Calculations on NiAgLa₂Sb₂ [No. 187] with r2SCAN yield a near-Fermi-level density of states (DOS, window half-width ≈ 0.2 eV) of 0.846 states/eV per atom, an orientationally averaged unscreened plasma frequency of 2.240 eV, a Drude ħω_p (ab-plane component) of 2.496 eV, a Drude plasma energy ħω_p along the c axis of 1.609 eV, a direction-averaged resistivity scaling figure of merit (ρ0λ) of 22.77 10⁻¹⁶ Ω m² and an in-plane ρλ product of 19.04 10⁻¹⁶ Ω m².
With r2SCAN, we obtain for ordered Hf₀.₅Ti₀.₅B₂ [No. 191] a ΔEf of -1.08 eV atom⁻¹.
Calculations on molybdenum [No. 166] with PET-OMAD-S (machine-learned potential) yield a cell volume per atom of 15.6 Å3/atom. Measurements on Mo (Im-3m) find a volume of 15.58 Å³/atom (diffraction).
With SevenNet-l3i5+D3(BJ) (machine-learned potential), we obtain for HgCdMg₂Te₄ [No. 156] (ε_biax = +2% in the (0001) plane) (remark: without LO-TO splitting) a maximum zone-center phonon frequency (no LO-TO splitting) of 237 1/cm.